MgPb (Pmma); DFT-LDA; density of states N(E) averaged over approximately E$_F$ ± 0.2 eV: 0.409 states/eV per atom; mean carrier speed at the Fermi energy: 11.81 10⁵ m/s
LaMn$_2$Si$_2$ (I4/mmm); DFT (PBE); density of states N(E) averaged over approximately E$_F$ ± 0.2 eV: 0.610 states/eV per atom; near-E$_F$ spin polarization: -12.48 %; largest on-site spin moment: 1.885 μB; vs lab value: ordered moment = 2.74 μB (for Mn, 4.2 K, neutron powder diffraction)
AlCuRu$_2$(1 0 0) surface (Pmn2$_1$), t$_{film}$ = 4.3 Å; DFT (PBE) (remark: doubtful); density of states N(E) averaged over approximately E$_F$ ± 0.2 eV: 0.489 states/eV per atom
W2CoB2 (Immm), (100) surface, 7.9 Å film; RPBE; density of states N(E) averaged over approximately E$_F$ ± 0.2 eV: 0.628 states/eV per atom
AgCu$_2$(10$\bar{1}$0) surface (P$\bar{3}$m1), t$_{film}$ = 4.7 Å; DFT (r2SCAN); density of states N(E) averaged over approximately E$_F$ ± 0.2 eV: 0.384 states/eV per atom
CsCl-type MgRh(1 1 0) surface, t$_{film}$ = 6.5 Å; PW91; density of states N(E) averaged over approximately E$_F$ ± 0.2 eV: 0.943 states/eV per atom
fluorite-type AuGa$_2$(1 1 0) surface, t$_{film}$ = 11.0 Å; DFT (PBEsol) (remark: doubtful); density of states N(E) averaged over approximately E$_F$ ± 0.2 eV: 0.375 states/eV per atom
Ag$_2$Al$_2$Cu(0 0 1) surface (Immm), t$_{film}$ = 20.4 Å; DFT (r2SCAN) (remark: doubtful); density of states N(E) averaged over approximately E$_F$ ± 0.2 eV: 0.387 states/eV per atom
NiSi$_2$(1 1 0) surface (Fm$\bar{3}$m), t$_{film}$ = 9.6 Å; revPBE; density of states N(E) averaged over approximately E$_F$ ± 0.2 eV: 0.328 states/eV per atom
HfMoN$_2$(11$\bar{2}$0) surface (P$\bar{6}$m2), t$_{film}$ = 8.9 Å; DFT (PBE); density of states N(E) averaged over approximately E$_F$ ± 0.2 eV: 0.618 states/eV per atom
WMoSi4, (100) film, about 8 Å thick ({001} on the underlying tetragonal axes), with As for the outermost Si; DFT-LDA; density of states N(E) averaged over approximately E$_F$ ± 0.2 eV: 0.742 states/eV per atom
BW$_2$(1 0 1) surface (I4/mcm), t$_{film}$ = 9.1 Å; DFT (PBE); density of states N(E) averaged over approximately E$_F$ ± 0.2 eV: 0.610 states/eV per atom
Zr2Ni (I4/mcm), (101) surface, 4.0 Å film; DFT (r2SCAN); density of states N(E) averaged over approximately E$_F$ ± 0.2 eV: 1.122 states/eV per atom
AgCoSb$_2$(10$\bar{1}$0) surface (P$\bar{3}$m1), t$_{film}$ = 7.0 Å; DFT (PBEsol); density of states N(E) averaged over approximately E$_F$ ± 0.2 eV: 0.747 states/eV per atom
TeY(11$\bar{2}$0) surface (P6$_3$/mmc), t$_{film}$ = 10.6 Å; DFT (PBE); density of states N(E) averaged over approximately E$_F$ ± 0.2 eV: 0.791 states/eV per atom
B19 IrW(1 0 0) surface, t$_{film}$ = 11.1 Å; DFT (r2SCAN); density of states N(E) averaged over approximately E$_F$ ± 0.2 eV: 0.688 states/eV per atom
VTaO4 (Cmmm); DFT-LDA; density of states N(E) averaged over approximately E$_F$ ± 0.2 eV: 0.602 states/eV per atom; near-E$_F$ spin polarization: 90.85 %; largest on-site spin moment: 1.689 μB
hexagonal close-packed Y(10$\bar{1}$0) surface, t$_{film}$ = 9.3 Å; DFT (PBEsol); density of states N(E) averaged over approximately E$_F$ ± 0.2 eV: 1.973 states/eV per atom
CNb, (001) film, approximately 11 Å thick, with Ta on the outermost Nb sites; DFT (PBE); density of states N(E) averaged over approximately E$_F$ ± 0.2 eV: 0.402 states/eV per atom
Ni4GeSi (Pmn21), (100) surface, 3.7 Å film; DFT-LDA; density of states N(E) averaged over approximately E$_F$ ± 0.2 eV: 0.952 states/eV per atom
GaSb(1 0 0) surface (I$\bar{4}$m2), t$_{film}$ = 11.1 Å; DFT (PBE); density of states N(E) averaged over approximately E$_F$ ± 0.2 eV: 0.345 states/eV per atom
Cl$_8$Sc$_5$ (C2/m), sheet, 2-layer stack; PBE+D3(BJ); density of states N(E) averaged over approximately E$_F$ ± 0.2 eV: 0.427 states/eV per atom
CuO, (101) film, approximately 8 Å thick, with S on the outermost O sites; DFT-LDA; density of states N(E) averaged over approximately E$_F$ ± 0.2 eV: 0.541 states/eV per atom; largest on-site spin moment: 0.000 μB
NbSi$_6$W$_2$(0 0 1) surface (C2/m), t$_{film}$ = 4.5 Å; DFT (PBE) (remark: doubtful); density of states N(E) averaged over approximately E$_F$ ± 0.2 eV: 0.317 states/eV per atom